Computed values

At the r2SCAN meta-GGA level, KNaBr2 (R-3m) shows an electronic permittivity by r2SCAN of 2.62.
At the r2SCAN meta-GGA level, BaMnBiAs (I4/mmm) shows a volume of 29.2 Å³/atom.
According to r2SCAN meta-GGA, ZnCo₃Mg₂ (P6₃/mmc) has a largest atomic moment of 1.67 μB, a magnetisation of 0.60 T, a size of the spin polarisation at Fermi level of 35 % and a lead of parallel spins over the best other order of 16 meV per magnetic atom.
At the r2SCAN meta-GGA level, Gd₂B₃ (Cmcm) shows an energy of formation of -0.43 eV/atom.
At the r2SCAN meta-GGA level, NiMnAs (P-62m) shows a largest atomic moment of 3.79 μB, a magnetisation of 0.00 T, a size of the spin polarisation at Fermi level of 0.0 % and a lead of parallel spins over the best other order of -24 meV per magnetic atom.
Measurements on CdGeO3 (C2/c) find a volume of 13.41 Å³/atom (diffraction). According to r2SCAN meta-GGA, cadmium metagermanate (I-4) has a volume of 19.1 Å³/atom.
According to r2SCAN meta-GGA, Cr₂MnNiO₆ (R3) has a calculated least direct gap of 1.10 eV.
At the r2SCAN meta-GGA level, Mn₂HgCuO₆ (C2/m) shows a calculated band gap of 0.90 eV.
At the r2SCAN meta-GGA level, barium sulfate (P-1) shows an energy above competing phases of 37 meV/atom.
At the DFT (PBE) level, D022 niobium trialuminide shows a volume of 16.0 Å³/atom.
At the r²SCAN+U+rVV10 level, V2O3F (Pca21) shows an energy of formation of -2.61 eV/atom.
At the r²SCAN+U level, bismuth ferrite (I2₁3) shows an energy of formation of -1.25 eV/atom.
At the r2SCAN meta-GGA level, Fe₃CuNa₂O₈ (Pm) shows a density of 4.22 g/cm³, an energy above competing phases of 43 meV/atom and a cohesive energy of 4.48 eV/atom.
At the r2SCAN meta-GGA level, LaBaI₄ (C2/c) shows a density of 5.14 g/cm³, an energy above competing phases of -1 meV/atom, a cohesive energy of 3.71 eV/atom and a states at Fermi level of 0.02 per eV per atom.
According to r2SCAN meta-GGA, CdMgCs (P-43m) has an energy of formation of 0.23 eV/atom.
According to r2SCAN meta-GGA, ScMg5Au4 (P4/m) has a shear modulus of 31 GPa and a Young's modulus of 84 GPa.